Ca4SnSe2S3 (#166) / GLLB-SC / theoretical E_g,dir − E_g (GLLB-SC): 0.11 eV
Ag4PbMg2SnS8 (P-4) / DFT (r2SCAN) / optical dielectric constant calculated with r2SCAN: 7.49
Hf3Zn3N (Fd-3m), (311) surface / r²SCAN+rVV10 / surface formation energy: 2.33 J/m^2
CsBa3Ir6O19 (R3), neutral O vacancy, O-rich / DFT (r2SCAN) / E_form: 0.18 eV
Ca3Ga3TaSi2O14 (P321), (10-10) surface, against: SiC / DFT (r2SCAN) / E_vac − E_VBM (semilocal DFT): 7.92 eV / electron affinity χ from a semilocal functional: 3.17 eV
SmUN2 (R-3m) / DFT (r2SCAN) / formation energy: -1.64 eV/atom
perovskite gadolinium scandate / BEEF-vdW / cell volume per atom: 12.9 A^3/atom; vs lab value: volume 12.47 Å³/atom (diffraction)
La2TaO5(OH) (#4) / hybrid DFT (HSE06) / theoretical band gap: 5.87 eV
MgZn2Te3 (#9) / HSEsol / theoretical lowest direct bandgap: 2.51 eV / theoretical fundamental gap including spin–orbit effects: 2.21 eV / mass per unit volume: 5.03 g/cm^3 / energy relative to the most stable decomposition products: 12 meV atom⁻¹
Ti3VC3N (#214) / DFT (r2SCAN) / formation energy: -1.14 eV/atom
LiAlTe2 (P-4m2) / r²SCAN+rVV10 / mass per unit volume: 4.10 g/cm^3 / energy relative to the most stable decomposition products: 21 meV atom⁻¹ / cohesive energy: 3.40 eV/atom
Sc2Au2B3 (#164), no spin / DFT (r2SCAN) / mass per unit volume: 9.28 g/cm^3 / cohesive energy: 5.44 eV/atom / N(E_F): 0.325 per eV per atom